Ge5Si3 in P3m1, trigonal, under 2 GPa pressure; DFT (PBEsol); theoretical smallest direct gap 0.383 eV
AlC in P6_3/mmc, hexagonal; DFT (PBE); cell volume per atom 11.6 Å3/atom
CsRbGa2BrCl5 in Imm2; DFT (PBEsol); E_f -1.45 eV/atom
ScAsSe2Te2 in P-6m2, hexagonal; rev-vdW-DF2; E_f -0.51 eV/atom
InRbS2 in I-42d, tetragonal; HSE06@PBE; theoretical smallest direct gap 2.848 eV
PbSiCS, sheet; DFT (PBEsol); a-axis length 3.556 Å; average nearest-neighbor distance ⟨d_NN⟩ 2.029 Å; distance between the outermost atomic planes 3.953 Å
BaSr2Ti3O9 in Cmmm, -1% biaxial strain in the (001) plane; rigid-ion Morse (force field); cell volume per atom 12.2 Å3/atom
cubic STO in Pm-3m, cubic, uniaxial strain ε = -1% along [001]; vdW-DF; CBM effective mass 0.61 mₑ [observed: SrTiO3 (Pm-3m): electron mass = 1.5 mₑ (a cyclotron mass, at a low temperature, by quantum oscillations, on electron-doped single crystals)]